{"compound": "MgAlGaSnAs4", "space_group": "I-4", "system": "at 3 GPa", "method": "r2SCAN", "calculated direct gap Eg,dir [eV]": 1.494}
{"compound": "Ga3P2Sb", "space_group": "P-4m2", "method": "HSE06", "remark": "without LO-TO splitting", "highest-frequency Γ mode without LO–TO splitting [cm^-1]": 368, "experiment": "Ga3P2Sb (alloy, F-43m): highest zone-centre phonon 335 cm⁻¹ (film, Raman scattering)"}
{"compound": "ordered AgBTe0.5SSe0.5", "space_group": "C2", "method": "PET-OMat-S (machine-learned potential)", "average volume per atom [Å^3/atom]": 18.7}
{"compound": "Ba3Sr3S2Se4", "space_group": "Cm", "method": "LDA", "remark": "doubtful: it includes the strain energy of another functional's geometry", "E_f [eV per atom]": -2.11}
{"compound": "YCu2Al3", "space_group": "P6/mmm", "method": "HISS", "density of states within about 0.2 eV of the Fermi energy [states/eV per atom]": 0.204}
{"compound": "SnHf3CGe3", "space_group": "P3m1", "method": "HSE06", "min. optical phonon freq. at Γ (imag. as negative) [cm^-1]": -32.33}
{"compound": "copper cobalt tin selenide", "space_group": "I-42m", "method": "sX-LDA", "maximum site-projected spin moment [Bohr magnetons]": 2.724}
{"compound": "RbSnInF6", "space_group": "P1", "method": "PBEsol", "harmonic average of the effective mass of holes over crystal directions [m0]": 3.155, "Hill-averaged shear modulus GH [GPa]": 8.94, "VRH Young's modulus [GPa]": 22.21, "Hill-averaged Poisson ratio": 0.242, "aggregate compressional wave velocity VP [km s⁻¹]": 2.441}